DFT results

monoclinic GaZrF₅ in P2₁/c, no. 14
functional: r²SCAN
ion-clamped dielectric constant: 3.07
lattice contribution to the permittivity ε_latt: 14.0
refr. index: 1.75
optical birefringence: 0.080
sub-bandgap reflectance: 0.075
electronic polarizability: 9.75 Å³ per formula unit

ZnMnGa4S8 in C2
functional: HSE06
ion-clamped dielectric constant: 5.21
refr. index: 2.28
optical birefringence: 0.018
sub-bandgap reflectance: 0.153
electronic polarizability: 41.8 Å³ per formula unit

cubic TaRhGe in F4̄3m, no. 216
functional: r²SCAN
ion-clamped dielectric constant: 17.6
lattice contribution to the permittivity ε_latt: 7.43
refr. index: 4.19
optical birefringence: 0.000
sub-bandgap reflectance: 0.378
electronic polarizability: 10.6 Å³ per formula unit

Li6ZnO4 in P42/nmc
functional: HSE06
ion-clamped dielectric constant: 2.88
refr. index: 1.70
optical birefringence: 0.035
sub-bandgap reflectance: 0.067
electronic polarizability: 8.94 Å³ per formula unit

orthorhombic PbZrS₃ in Pnma, no. 62
functional: r²SCAN
ion-clamped dielectric constant: 7.95
lattice contribution to the permittivity ε_latt: 18.5
refr. index: 2.82
optical birefringence: 0.295
sub-bandgap reflectance: 0.227
electronic polarizability: 20.5 Å³ per formula unit

SiBPN4 in R3
functional: r²SCAN
ion-clamped dielectric constant: 3.56
lattice contribution to the permittivity ε_latt: 2.83
refr. index: 1.89
optical birefringence: 0.017
sub-bandgap reflectance: 0.094
electronic polarizability: 9.01 Å³ per formula unit

trigonal BaVAsO₆ in P312, no. 149
functional: r²SCAN
remark: has imaginary modes
ion-clamped dielectric constant: 4.38
refr. index: 2.09
optical birefringence: 0.354
sub-bandgap reflectance: 0.125
electronic polarizability: 15.6 Å³ per formula unit
highest polar LO phonon frequency: 720 cm^-1

tetragonal BaBr₂F₈ in I4̄, no. 82
functional: r²SCAN
ion-clamped dielectric constant: 2.53
lattice contribution to the permittivity ε_latt: 6.43
refr. index: 1.59
optical birefringence: 0.106
sub-bandgap reflectance: 0.052
electronic polarizability: 15.1 Å³ per formula unit

cubic MnGeF₆ in Fm3̄m, no. 225
functional: HSE06
ion-clamped dielectric constant: 1.97
refr. index: 1.40
optical birefringence: 0.000
sub-bandgap reflectance: 0.028
electronic polarizability: 6.95 Å³ per formula unit

Er2HfS5 in Pnma
functional: r²SCAN
ion-clamped dielectric constant: 8.00
lattice contribution to the permittivity ε_latt: 9.98
refr. index: 2.83
optical birefringence: 0.046
sub-bandgap reflectance: 0.228
electronic polarizability: 26.5 Å³ per formula unit

monoclinic TcO₃F in P2₁/c, no. 14
functional: HSE06
ion-clamped dielectric constant: 3.38
refr. index: 1.84
optical birefringence: 0.186
sub-bandgap reflectance: 0.087
electronic polarizability: 6.87 Å³ per formula unit

rhombohedral Sr₃Ta₂O₈ in R3̄m, no. 166
functional: HSE06
ion-clamped dielectric constant: 3.22
refr. index: 1.80
optical birefringence: 0.034
sub-bandgap reflectance: 0.081
electronic polarizability: 20.8 Å³ per formula unit

Ba2YInSe5 in Cmc21
functional: r²SCAN and r²SCAN+rVV10
ion-clamped dielectric constant: 6.10
lattice contribution to the permittivity ε_latt: 6.90
refr. index: 2.47
optical birefringence: 0.091
sub-bandgap reflectance: 0.179
electronic polarizability: 40.2 Å³ per formula unit

monoclinic ZnMoO₄ in C2/m, no. 12
functional: r²SCAN
ion-clamped dielectric constant: 3.76
lattice contribution to the permittivity ε_latt: 5.90
refr. index: 1.94
optical birefringence: 0.078
sub-bandgap reflectance: 0.102
electronic polarizability: 9.19 Å³ per formula unit

BaCo(PO4)2 in R-3
functional: HSE06
ion-clamped dielectric constant: 4.24
refr. index: 2.06
optical birefringence: 0.174
sub-bandgap reflectance: 0.120
electronic polarizability: 18.0 Å³ per formula unit

orthorhombic K₅V₃F₁₄ in Cccm, no. 66
functional: r²SCAN+U and HSE06
ion-clamped dielectric constant: 2.09
lattice contribution to the permittivity ε_latt: 5.48
refr. index: 1.45
optical birefringence: 0.006
sub-bandgap reflectance: 0.033
electronic polarizability: 21.4 Å³ per formula unit

triclinic Cu₂InAlSe₂S₂ in P1, no. 1
functional: HSE06
ion-clamped dielectric constant: 6.67
refr. index: 2.58
optical birefringence: 0.039
sub-bandgap reflectance: 0.195
electronic polarizability: 26.6 Å³ per formula unit

CuPt-type InGaP₂
functional: r²SCAN
ion-clamped dielectric constant: 9.71
lattice contribution to the permittivity ε_latt: 2.63
refr. index: 3.12
optical birefringence: 0.009
sub-bandgap reflectance: 0.264
electronic polarizability: 16.3 Å³ per formula unit

BaZrO3 in R-3c
functional: HSE06
ion-clamped dielectric constant: 4.24
refr. index: 2.06
optical birefringence: 0.001
sub-bandgap reflectance: 0.120
electronic polarizability: 9.22 Å³ per formula unit
lab value: BaZrO3 (Pm-3m): electronic permittivity = 4

orthorhombic BaAg₂HfS₄ in I222, no. 23
functional: r²SCAN and r²SCAN+rVV10
ion-clamped dielectric constant: 6.13
lattice contribution to the permittivity ε_latt: 5.97
refr. index: 2.48
optical birefringence: 0.093
sub-bandgap reflectance: 0.180
electronic polarizability: 29.7 Å³ per formula unit

rhombohedral In₆MoO₁₂ in R3̄, no. 148
functional: r²SCAN
ion-clamped dielectric constant: 5.19
lattice contribution to the permittivity ε_latt: 67.8
refr. index: 2.28
optical birefringence: 0.081
sub-bandgap reflectance: 0.152
electronic polarizability: 32.5 Å³ per formula unit

monoclinic CsBiO₂ in C2/c, no. 15
functional: HSE06
ion-clamped dielectric constant: 3.47
refr. index: 1.86
optical birefringence: 0.267
sub-bandgap reflectance: 0.091
electronic polarizability: 10.6 Å³ per formula unit

Ca2MnHfO6 in P21/c
functional: r²SCAN+U and HSE06
ion-clamped dielectric constant: 4.88
lattice contribution to the permittivity ε_latt: 18.2
refr. index: 2.21
optical birefringence: 0.016
sub-bandgap reflectance: 0.142
electronic polarizability: 15.5 Å³ per formula unit

tetragonal PdB₂O₄ in I4̄2d, no. 122
functional: HSE06
ion-clamped dielectric constant: 3.66
refr. index: 1.91
optical birefringence: 0.036
sub-bandgap reflectance: 0.098
electronic polarizability: 7.29 Å³ per formula unit

trigonal SrPdRhO₆ in P312, no. 149
functional: r²SCAN and HSE06
ion-clamped dielectric constant: 10.6
lattice contribution to the permittivity ε_latt: 8.52
refr. index: 3.25
optical birefringence: 1.475
sub-bandgap reflectance: 0.281
electronic polarizability: 22.6 Å³ per formula unit

monoclinic CaLa₂MoO₆ in P2₁/c, no. 14
functional: HSE06
ion-clamped dielectric constant: 4.48
refr. index: 2.12
optical birefringence: 0.040
sub-bandgap reflectance: 0.128
electronic polarizability: 18.0 Å³ per formula unit

orthorhombic Ba₃Sr₄O₇ in Immm, no. 71
functional: r²SCAN
ion-clamped dielectric constant: 3.70
lattice contribution to the permittivity ε_latt: 32.9
refr. index: 1.92
optical birefringence: 0.007
sub-bandgap reflectance: 0.100
electronic polarizability: 30.0 Å³ per formula unit

monoclinic Pd₂GeO₆ in C2/m, no. 12
functional: HSE06
ion-clamped dielectric constant: 6.28
refr. index: 2.51
optical birefringence: 1.063
sub-bandgap reflectance: 0.185
electronic polarizability: 15.3 Å³ per formula unit

orthorhombic Fe₄O₅ in Cmcm, no. 63
functional: HSE06
ion-clamped dielectric constant: 7.03
refr. index: 2.65
optical birefringence: 0.232
sub-bandgap reflectance: 0.204
electronic polarizability: 14.4 Å³ per formula unit

monoclinic Ca₃HfZr₂N₆ in C2/m, no. 12
functional: r²SCAN
ion-clamped dielectric constant: 8.43
lattice contribution to the permittivity ε_latt: 63.1
refr. index: 2.90
optical birefringence: 0.295
sub-bandgap reflectance: 0.238
electronic polarizability: 26.9 Å³ per formula unit

orthorhombic Ca₂Si in Pnma, no. 62
functional: r²SCAN
ion-clamped dielectric constant: 12.6
lattice contribution to the permittivity ε_latt: 12.2
refr. index: 3.55
optical birefringence: 0.159
sub-bandgap reflectance: 0.314
electronic polarizability: 15.7 Å³ per formula unit
lab value: Ca2Si (Pnma): refractive index = 3.53 (film, transmission and reflection spectra)

SrYCuS3 in P21/m
functional: r²SCAN
ion-clamped dielectric constant: 5.68
lattice contribution to the permittivity ε_latt: 7.21
refr. index: 2.38
optical birefringence: 0.218
sub-bandgap reflectance: 0.167
electronic polarizability: 19.8 Å³ per formula unit